DFT results

| Crystal | Space group | Case | Theory | Computed band gap [eV] | measured |
|---|---|---|---|---|---|
| SSeW | - | 2D sheet, bilayer, 180° twist, S on top of W | DFT (PBE) | 1.0 | - |
| AlGaAs2 | P3m1 | 3 + 3 superlattice | r2SCAN meta-GGA | 1.3 | - |
| AlGaNP | Pm | periodic 1/1 multilayer | r2SCAN meta-GGA | 0.0 | - |
| KLiO6Ta2 | R3 | - | HSE06@PBE | 4.7 | - |
| BaHfO6SnSr | P4/mmm | periodic 2/2 multilayer | HSE06@PBE | 4.1 | - |
| C2NbSb | - | 2D sheet | PBE+D3(BJ) | 0.8 | - |
| Cd2SeTe | P-4m2 | - | GW (G0W0 from PBEsol) | 1.1 | - |
| ordered Mg0.5Zn0.5O | P4/mmm | - | WC | 1.8 | Mg0.5Zn0.5O (alloy, P63mc): band gap 4.5 eV (film) |